DFT results

| formula | symmetry | case | method | remark | result | lab value |
|---|---|---|---|---|---|---|
| Cd3Se5Zn2 | R3m | biaxially strained by +1.5% in the (11-20) plane | PBEsol | - | computed smallest direct gap 0.411 eV | Cd0.6Zn0.4Se (alloy, hexagonal wurtzite, P63mc): band gap = 2.2 eV (film, 300 K, optical transmission) |
| OPtS | P3m1 | - | HSE06@PBE | - | computed band gap 1.39 eV | - |
| B2NP | P3m1 | +2% (11-20) biaxial strain, out-of-plane dimension fixed | GFN1-xTB (tight binding) | - | lowest optical phonon at the zone centre (negative if imaginary) 272.6 cm⁻¹ | - |
| Cd4S3Te | P-43m | - | LDA | without LO-TO splitting | top optical phonon 272 cm⁻¹ | - |
| Co3Ir | R-3m | - | PBE | - | density of states within about 0.2 eV of the Fermi level 1.333 states/eV per atom; mean Fermi velocity 2.770 10⁵ m/s; spin polarisation near the Fermi level -38.09 %; largest spin moment on one atom 1.747 μB | - |
| BaBi4Mg4Sr | P-3m1 | - | PBEsol | - | computed smallest direct gap 0.398 eV | - |
| GaAlS3 | Cc | - | GLLB-SC | - | computed band gap 4.06 eV | - |
| Cr2NbSi6 | C222 | biaxially strained by -2% in the (001) plane | PBE | - | longest distance from Cr to its first shell of neighbours 2.627 Å; strain normal to the (001) plane 0.983 % | - |
| Al2BaO6Zr | P4/mmm | - | PBEsol | - | mean electron mass 0.59 electron masses | - |
| CGeHf2 | Imm2 | - | r2SCAN | doubtful | mean distance from the Ge site to its 2 nearest neighbours 2.310 Å | - |
| CsF2Tl | P4/mmm | lattice fixed to that of CsKF2 | PBEsol | - | lowest optical phonon at the zone centre (negative if imaginary) -136.8 cm⁻¹; mean electronic relative permittivity 3.307; long-wavelength refractive index (mean over directions) 1.818; birefringence (extraordinary less ordinary index) -0.005 | - |
| Al3P2As | P3m1 | +1.6% biaxial strain in the (0001) plane | revPBE+D3(BJ) | - | mean electron mass 0.33 electron masses | - |
| GeO8Si2Zr | Pm | - | PBE | - | mean distance from the Zr site to its 6 nearest neighbours 2.072 Å | - |
| GeO8Si3 | Cmmm | - | PBE | - | lattice constant a 6.046 Å; lattice constant b 6.098 Å; lattice constant c 5.500 Å; density 4.666 g/cm³; mean distance to the nearest neighbour 1.791 Å; shortest distance from Si to its first shell of neighbours 1.773 Å | - |
| Cd2HgTe3 | P3m1 | - | Stillinger-Weber (force field) | - | volume 33.9 Å³ per atom | - |
| P2Se3 | - | 2D slab, in-plane uniaxial ε = +2%, ⊥ shortest lattice translation, other dimensions kept constant | HSEsol | - | electron affinity 3.36 eV | - |